First-principles data

According to DFT (PBE), NbZr2TiSi4 in Pmmm, orthorhombic has a longest distance from Ti to its first shell of neighbours of 2.595 Å.
According to DFT-LDA, Al3CuNi in I4mm, tetragonal (remark: doubtful: it includes the strain energy of another functional's geometry) has an energy of formation of -0.31 eV/atom.
At the DFT (PBEsol) level, Li2TeO4 in Cmcm shows a density of 4.113 g/cm³, a mean distance to the nearest neighbour of 1.883 Å, a lattice constant a of 5.884 Å, a lattice constant b of 8.947 Å, a lattice constant c of 6.304 Å and a mean distance from the Te site to its 4 nearest neighbours of 1.841 Å. Experimentally, Li2TeO4 (tetragonal, distorted inverse spinel, P4122) has a density of 4.48 g/cm³ (measured density).
At the AM05 level, Ni2NBr in P3m1, trigonal shows a density of states within about 0.2 eV of the Fermi level of 0.976 states/eV per atom.
At the B3LYP level, PbS in Fm-3m, cubic (in the PbSe lattice) shows a calculated band gap of 1.83 eV. In experiments on unstrained PbS (galena, Fm-3m), the band gap is 0.4 eV.
According to WC, FeRu in Pm-3m, cubic has a net moment of 1.42 μB/atom.
At the vdW-DF-C09 level, CuAgSr4O8 in C2/m, monoclinic (remark: doubtful: it includes the strain energy of another functional's geometry) shows an energy of formation of -2.04 eV/atom.
According to SevenNet-l3i5 (machine-learned potential), SiGeAs2O in P21, monoclinic (remark: doubtful: it relaxed to a cell whose proportions differ from the given one's by over 8%) has a shear modulus (Hill average) of 11.11 GPa, a Young's modulus (Hill average) of 27.96 GPa, a Poisson's ratio (Hill average) of 0.258, a longitudinal speed of sound in a polycrystal of 2.851 km/s, a transverse speed of sound in a polycrystal of 1.628 km/s and an elastic Debye temperature of 194.9 K.
According to DFT (PBEsol), ordered Cd0.5Zn0.5GeO3 in R3, rhombohedral has a mean electron mass of 0.21 m_e.
At the PET-MAD-S 1.6 (machine-learned potential) level, RuOsAs4 in P2/m, monoclinic ([001] axis strained uniaxially by +0.75%) shows an energy relative to the unstrained cell of 1.039 meV/atom and a uniaxial stress, positive in tension of 2.550 GPa.
At the DFT-LDA level, Pb7S6Se in R3m (remark: doubtful: it relaxed to a cell whose proportions differ from the given one's by over 8%) shows a calculated smallest direct gap of 1.120 eV.
At the DFT (PBE) level, Cu4PdLa in R3m, rhombohedral (remark: doubtful: it includes the strain energy of another functional's geometry) shows an energy of formation of -0.25 eV/atom.
According to r2SCAN+rVV10, Ga3Sc3YN7 in I4mm, tetragonal has a calculated band gap of 0.50 eV.
At the SevenNet-0 (machine-learned potential) level, MgLaLiP2 in Pmmm, orthorhombic (remark: doubtful: it relaxed to a cell whose proportions differ from the given one's by over 8%) shows a volume of 19.9 Å³/atom.
At the rVV10 level, GeSi7C8 in P3m1 (+2% uniaxial strain along [0001], other dimensions held) (remark: doubtful: the result may have an error that comes from the set-up or the analysis) shows a mean electron mass of 0.37 m_e.
At the LDA+SOC level, AgCrS2 in R3m (spins ferromagnetic) shows a largest spin moment on one atom of 2.644 μB. In the lab, AgCrS2 (R3m) shows an ordered moment of 2.66 μB (for Cr, at 1.5 K, by neutron diffraction, on a powder).
At the DFT (PBEsol) level, ZrC in Fm-3m, cubic (in the TaC lattice) (remark: without LO-TO splitting) shows a top optical phonon of 576 cm-1.
According to DFT (PBEsol), hexagonal GeO2 has a lattice constant a of 4.988 Å, a lattice constant c of 5.692 Å, a density of 4.250 g/cm³, a mean distance to the nearest neighbour of 1.752 Å, a shortest distance from Ge to its first shell of neighbours of 1.752 Å and a longest distance from Ge to its first shell of neighbours of 1.758 Å. Experiment gives it a = 4.972, c = 5.684 Å (trigonal, C8 type) and a density of 4.25 g/cm³ (hexagonal, 298 K).
According to PET-MAD-S 1.6 (machine-learned potential), ordered HgSe0.5Te0.5 in P3m1, trigonal (in the Cd2SeTe lattice) has a lowest optical phonon at the zone centre (negative if imaginary) of 15.30 cm⁻¹.
According to DFT-LDA, TiSnSe3Te in P21/m, monoclinic has a density of states within about 0.4 eV of the Fermi level of 0.455 states/eV per atom.
At the Tersoff (force field) level, SiGe7 in Cm shows a volume of 22.3 Å³/atom.
According to PBE+D3(BJ), ordered W0.25Mo0.75S2 in Imm2, orthorhombic (biaxially strained by +2.4% in the (010) plane, cell otherwise fixed) has a mean distance to the nearest neighbour of 2.417 Å, a shortest distance from S to its first shell of neighbours of 2.414 Å and a longest distance from S to its first shell of neighbours of 2.426 Å.
According to r2SCAN+rVV10, ordered SnS0.5Se0.5 in R-3m, rhombohedral (remark: without LO-TO splitting) has a top optical phonon of 183 cm-1.
According to r2SCAN meta-GGA, WTiSi2 in Pmm2 (+2% biaxial strain in the (001) plane) has a calculated band gap of 0.00 eV.
At the rev-vdW-DF2 level, half-Heusler ScPtSb in F-43m shows a bulk modulus of 118 GPa.
According to PET-OMat-S (machine-learned potential), Ge7C5 in R3 (remark: without LO-TO splitting) has a top optical phonon of 835 cm-1.
At the DFT (PBE) level, Sc8YInN10 in P-1 shows a density of 4.859 g/cm³, a mean distance to the nearest neighbour of 2.230 Å, a lattice constant a of 5.614 Å, a lattice constant b of 6.467 Å, a lattice constant c of 7.251 Å and a mean distance from the Y site to its 6 nearest neighbours of 2.352 Å.
At the DFT (PBE) level, t-ZrO2 shows a density of 5.905 g/cm³, a mean distance to the nearest neighbour of 2.080 Å, a lattice constant a of 3.623 Å and a mean distance from the Zr site to its 4 nearest neighbours of 2.080 Å. When it is measured, the density is 6.1 g/cm³ (tetragonal) and a = 3.592, c = 5.179 Å (diffraction).
At the optB88-vdW level, BiAuSSe in R3m, rhombohedral shows a density of states within about 0.2 eV of the Fermi level of 0.259 states/eV per atom and a mean Fermi velocity of 4.111 10⁵ m/s.
According to DFT-LDA, Sn7Si9 in R3m has a volume of 25.0 Å³/atom.
At the PBE0@PBE level, a two-dimensional crystal of GeSb2SeTe3 (remark: doubtful: the step to a band edge, which was taken from another method's bands, may not hold here) shows a calculated smallest direct gap of 1.691 eV.
According to DFT (PBEsol), Ga3P2As in P3m1, trigonal has a calculated smallest direct gap of 1.189 eV.